compound, space group, system, theory, result, experimental value
Sn₁₆O₃₁, Fmm2, "gap: G0W0, wavelength: 589, thickness: 500", "an independent-particle absorption spectrum (r²SCAN, shifted to G0W0's gap)", calculated absorption onset relative to the band gap 0.23 eV; real refractive index (589 nm) 2.28; 589 nm birefringence 0.233, -
SrMg₂Pd₂, I4/mmm, -, r2SCAN, magnetic moment per atom 0.00 Bohr magnetons per atom, -
BeB₆C(111) surface, C2/m, -, r2SCAN, surface energy per unit area 2.74 J/m2, -
Rb4SnO4, P212121, temperature: 300, r2SCAN, "lattice contribution to the thermal conductivity at 300 K, maximized over direction (Boltzmann equation, r2SCAN functional) 0.52 W m-1 K-1; isotopically pure average lattice thermal conductivity at 300 K (r2SCAN, BTE) 0.49 W m-1 K-1; Γ_4ph/Γ_total of heat-carrying phonons at 300 K (r2SCAN, BTE) 16.0 %; mean free path above which phonons carry half of the heat at 300 K (Boltzmann transport, r²SCAN) 7.3 nm; phononic thermal conductivity κ_ph parallel to the crystallographic a axis at 300 K from the BTE at the r2SCAN level 0.48 W m-1 K-1; lattice contribution to the thermal conductivity along b at 300 K (Boltzmann transport, r2SCAN meta-GGA) 0.52 W m-1 K-1", -
AgMgAuSiTe₄, I4̄, -, r²SCAN+rVV10, K_0 49 GPa, -
Mg₃N₂, I4/mmm, -, r2SCAN, formation energy from the elements -0.70 eV atom⁻¹, Mg3N2 (Ia-3): formation enthalpy -461.1 kJ/mol (298 K)
(BF₃)(CF₄)₂(SeF₄), P1, (100) slab, r²SCAN+D4, surface energy per unit area 0.07 J/m2, -
NiPtO2, I4122, -, r²SCAN+U, formation energy from the elements -0.85 eV atom⁻¹, -
Li₂BeSiS₄, I4̄2m, -, HSE06, calculated minimum vertical gap between the valence and conduction bands 3.89 eV; crystallographic density D_x 2.12 g/cm^3; energy relative to competing phases 50 meV/atom, -
HfNbONS₂, P2₁, -, "HSE06, on the structure from r²SCAN+rVV10, of the electrons alone, at long wavelengths", HSE06 birefringence 0.170; refractive index from the HSE06 hybrid functional 2.942, -
TaNbMoB₆, P6̄m2, -, r2SCAN, K_0 300 GPa, -
Ga3AlTeSe3, P3m1, carriers: holes, "full matrix elements in PBEsol, on HSE06's bands", hole mobility calculated with full matrix elements 150 cm²/(V s), -
Ba₂TiNb₄O₉, P4/mmm, -, r2SCAN, transport spin polarization (negative if minority spins dominate) 0.00 %; minimum directional plasma frequency 1.28 eV; largest principal plasma frequency 2.75 eV; resistivity–mean free path product 38.2 10⁻¹⁶ Ω m²; ρ_0λ along the optimal transport axis 30.4 10⁻¹⁶ Ω m²; highest ρλ among the transport axes 78.6 10⁻¹⁶ Ω m², -
Sr₇Mn₄O₁₅, I4/mmm, -, r²SCAN+U, mean atomic volume 12.5 Å³/atom, -
K3CoO4, Fmm2, -, r²SCAN+U, crystallographic density D_x 2.88 g/cm^3; energy relative to competing phases 92 meV/atom, -
wurtzite BP, -, -, r2SCAN, calculated energy band gap 1.20 eV, BP (F-43m): band gap 2.0 eV (300 K)